* ordered AlP0.5Sb0.5 (P-4m2): DFT (PBEsol) (remark: without LO-TO splitting) ω_max(Γ) 383 cm⁻¹
* Zn3Ga2 (R-3m): MACE-MPA-0 (machine-learned potential) (remark: without LO-TO splitting) ω_max(Γ) 162 cm⁻¹
* Al3P2As (P3m1): DFT (PBEsol) (remark: without LO-TO splitting) ω_max(Γ) 434 cm⁻¹
* α-rhombohedral B: DFT (PBEsol) (remark: without LO-TO splitting) ω_max(Γ) 1185 cm⁻¹
* MoW2 (Immm): DFT (PBEsol) (remark: without LO-TO splitting) ω_max(Γ) 233 cm⁻¹
* β-Mg3As2: DFT (PBEsol) (remark: without LO-TO splitting) ω_max(Γ) 285 cm⁻¹
* PbGaSiH (P3m1): PET-OMat-S (machine-learned potential) (remark: doubtful: it relaxed to a cell whose proportions differ from the given one's by over 8%; without LO-TO splitting) ω_max(Γ) 1227 cm⁻¹
* TiMo (Pm-3m): revPBE (remark: without LO-TO splitting) ω_max(Γ) 233 cm⁻¹
* NbC (P-6m2): DFT (PBEsol) (remark: without LO-TO splitting) ω_max(Γ) 513 cm⁻¹; vs lab value: NbC (Fm-3m): zone-centre TO phonon 17 THz (zone-centre optical mode, TO and LO not distinguished)
* CdCl2 (R-3m), +2.4% uniaxial strain along [11-20], other dimensions held: PET-MAD-S 1.6+D3(BJ) (machine-learned potential) (remark: without LO-TO splitting) ω_max(Γ) 229 cm⁻¹
* AuAg2Sn (P-6m2): PET-OMat-S (machine-learned potential) (remark: without LO-TO splitting) ω_max(Γ) 139 cm⁻¹
* 3C-SiC, at 10 GPa: Tersoff (force field) (remark: without LO-TO splitting) ω_max(Γ) 1040 cm⁻¹; vs lab value: SiC (3C (zinc blende), F-43m) at ambient pressure: highest zone-centre phonon 797.5 cm⁻¹ (292 K, FTIR reflectance)
* TiAgIr2 (P4/mmm): DFT (PBEsol) (remark: without LO-TO splitting) ω_max(Γ) 226 cm⁻¹
* InBAs2 (P-4m2): PET-OMAD-S (machine-learned potential) (remark: without LO-TO splitting) ω_max(Γ) 566 cm⁻¹
* HfNiGe (F-43m): DFT (PBE) (remark: without LO-TO splitting) ω_max(Γ) 240 cm⁻¹
* TiWCo6 (P-6m2): DFT (PBEsol) (remark: without LO-TO splitting) ω_max(Γ) 319 cm⁻¹